DFT results

With r2SCAN+rVV10, we obtain for beryllium polonide (BePo) in P6$_{3}$mc, No. 186 a volume of 25.0 Å^3/atom.
Calculations on lithium aluminum tetrafluoride (LiAlF$_{4}$) in P2$_{1}$/c, No. 14 with DFT-r2SCAN yield a formation energy from the elements of -3.64 eV/atom.
Calculations on Ga$_{9}$Cu$_{2}$Ir$_{4}$ in P31m, No. 157 with DFT-r2SCAN yield a D$_{calc}$ of 10.79 g/cm3, a signed distance to the hull of all other phases (positive above) of 33 meV atom⁻¹, a cohesion energy of 4.50 eV/atom and a density of states at the Fermi energy of 0.26 per eV per atom.
With DFT-r2SCAN, we obtain for Nb$_{4}$CuLa$_{8}$Na$_{3}$O$_{24}$ in P$\bar{1}$, No. 2 a formation energy from the elements of -3.20 eV/atom.
With DFT-HSE06, we obtain for Al$_{3}$MgNaN$_{4}$ in P$\bar{1}$, No. 2 a volume of 11.4 Å^3/atom.
With DD-RSH-CAM with spin-orbit coupling, we obtain for Ga$_{3}$ZnON$_{3}$ in P1, No. 1 a computed band gap of 3.20 eV.
With r2SCAN+rVV10, we obtain for a (111)-oriented surface of hafnium oxysulfide (HfOS) in P2$_{1}$3, No. 198 an E$_{surf}$ of 1.12 J/m2.
Calculations on PbBe$_{8}$Cu$_{7}$Ni$_{2}$ in P4/nmm, No. 129 with DFT-r2SCAN yield a shear modulus of 47 GPa and a Young's modulus of 121 GPa.
With r2SCAN+rVV10, we obtain for AlBe$_{2}$PN$_{4}$ in Pmn2$_{1}$, No. 31 a total magnetic moment per atom of 0.00 Bohr magnetons per atom.
With HSE06+TS (on r2SCAN+D4's structures), we obtain for Hf2GeTe2 in P-3c1 (scheme: MBD-FI, parts: layers) a HSE06+TS exfoliation energy of 27.1 meV/Å².
Calculations on the InSc$_{4}$N$_{3}$(10$\bar{1}$0) surface in P6$_{3}$/mmc, No. 194 with DFT-r2SCAN yield a work function φ of 3.05 eV.
Calculations on GdPb$_{11}$SbTe$_{17}$ in P1, No. 1 with r2SCAN+rVV10 (remark: the magnetic order is undecided) yield a total magnetic moment per atom of 0.23 Bohr magnetons per atom.
With DFT-r2SCAN, we obtain for Sn$_{4}$RhSc$_{4}$ in C2/m, No. 12 a D$_{calc}$ of 6.24 g/cm3, a signed distance to the hull of all other phases (positive above) of 50 meV atom⁻¹, a cohesion energy of 4.56 eV/atom and a density of states at the Fermi energy of 0.54 per eV per atom.
Calculations on pentavanadium octasulfide (V$_{5}$S$_{8}$) in P3m1, No. 156 with DFT-r2SCAN yield a highest magnetic moment on any atom of 1.76 μ_B, a saturation magnetic polarisation J$_{s}$ of 0.00 T, a magnitude of the spin polarization at the Fermi level of 0.00 % and a ferromagnetic stabilization energy relative to the lowest competing magnetic order of -27 meV per magnetic atom. In the lab, V5S8 (C2/m) shows an ordered moment of 1.5 μB (for V, neutron diffraction).
Calculations on KMgAs in P4/nmm with HSE06+D3 yield a computed band gap of 2.29 eV.
With DFT-r2SCAN, we obtain for phosphorus dissolved at low concentration in Sn$_{2}$KGe$_{3}$ in Cmcm, No. 63 a solution energy of P of 0.08 eV, an E$_{sol}$(P) at the solubility limit of 0.71 eV, a V(cell with one P solute) − V(pristine cell) of -1.1 Å^3 and a solution enthalpy difference (at saturation minus from the element) of 0.62 eV.